formula, symmetry, system, method, result, lab value
ZrTeFI, R3m, in the ZrTeHI lattice, r2SCAN+D3(BJ), bulk modulus 60 GPa, -
GeSb₆S₁₀, R-3m, P = 0.5 GPa, hybrid DFT (HSE06), calculated smallest direct gap 0.726 eV, -
InAgMgSe₂S, P1, "P1-ordered, unlike-pair fraction 50%", HSE12s, calculated band gap 1.57 eV, -
VZrS₃Se, Pm, +0.75% strain applied along the [010] axis, MS-B86bl, net magnetic moment 0.17 μB/atom, -
Mg2Pd2Ga, Immm, -, PBEsol+SOC, density of states within about 0.2 eV of the Fermi level 0.362 states/eV per atom, -
B2 GaRu, -, +0.75% (001) biaxial strain, SCAN, volume 13.4 Å³/atom, unstrained GaRu (Pm-3m): volume 13.64 Å³/atom (diffraction)
ScGe₂SbTe₅, P3m1, +2% (0001) biaxial strain, r2SCAN+rVV10, lattice constant a 4.289 Å; lattice constant c 16.82 Å; density 5.888 g/cm³; mean distance to the nearest neighbour 2.944 Å; shortest distance from Sc to its first shell of neighbours 2.895 Å; longest distance from Sc to its first shell of neighbours 3.049 Å, -
NbLaSr₂O₆, C2/m, -, MACE-MPA-0 (machine-learned potential), formation energy -3.15 eV/atom, -